DFT results

## vacancy-ordered double perovskite SnRb2Cl6
MACE-MPA-0 (machine-learned potential) results
volume: 31.5 Å^3/atom
expt.: volume 28.94 Å³/atom (diffraction)

## CdZn2SnO4 (Pm)
DFT-PBE results
ΔH_f: -1.20 eV atom⁻¹

## PdNi7Si8 (Pm), -1% biaxial strain in the (010) plane
MACE-MPA-0 (machine-learned potential) results
volume: 12.4 Å^3/atom

## Hf2SrPbO6 (P4/mmm)
MACE-MPA-0 (machine-learned potential) results
remark: without LO-TO splitting
highest Γ-point phonon frequency: 769 cm-1